crystal, symmetry, system, measured, functional, remark, volume [Å³/atom]
WAlO₄, Cmmm, +1.2% biaxial strain parallel to (010), unstrained WAlO4 (C2/m): volume = 9.78 Å³/atom (diffraction), rSCAN, -, 10
RbYIn₂F₆, R3, -, -, DFT-HSE06, doubtful, 24
CaCoOS, Cmc21, -, -, r²SCAN+rVV10, -, 16
YTiNO₂, I2₁2₁2₁, -, -, DFT-PBEsol, -, 11
Ga4NAs3, Amm2, -, -, DFT-PBEsol, -, 20
Ni₄Au, R-3m, at 6 gigapascals, -, DFT-PBEsol, -, 12
K₄Cu₃Ag, Pmm2, -, -, DFT-r2SCAN, -, 33
infinite-layer CaCuO₂, -, under uniaxial strain of -1.5% in the [110] direction, -, DFT (LDA), -, 11
In₂Mg, I4/mcm, -, -, SevenNet-l3i5 (machine-learned potential), -, 26
ZnO, -, -, volume = 11.80 Å³/atom (diffraction), DFT-r2SCAN, -, 12
HPbSI, C2/m, -, -, r²SCAN+rVV10, -, 26
CsRbSn₂O₃, R-3m, at 4.5 gigapascals, -, r²SCAN-L, -, 22
NaTe, R3m, -, -, DFT-HSE06, -, 32
Cu, -, under uniaxial strain of -1% in the [001] direction, unstrained Cu (Fm-3m): volume = 11.81 Å³/atom (diffraction), r²SCAN+D3(BJ)-ATM, -, 11
1T-TaSe2, P-3m1, +1.6% uniaxial strain along [11-20], unstrained TaSe2 (P63/mmc): volume = 21.75 Å³/atom (diffraction), rVV10, -, 23
LaCuSi₂, R-3m, -, -, AM05, -, 18
Cu₂SiS₃, Cmc2₁, -1% biaxial strain parallel to (001), -, SevenNet-l3i5 (machine-learned potential), -, 18
Y₂PtAg, P4/mmm, -, -, DFT-r2SCAN, -, 22
ScPt₆Zn, P4/mmm, -, -, DFT-PBEsol, -, 15
Co₄NbV₃, I4/mmm, -, -, DFT-r2SCAN, -, 12
TiV₃C₄, Pmm2, -, -, PET-OMat-S (machine-learned potential), -, 12
CaLaCuGa, F-43m, -, -, DFT-PBEsol, -, 24
Ni7Cu, Fm-3m, -, -, OFR2, -, 10
rocksalt CdO, -, under uniaxial strain of -2.4% in the [001] direction, unstrained CdO (Fm-3m): volume = 12.95 Å³/atom (diffraction), DFT (LDA), -, 12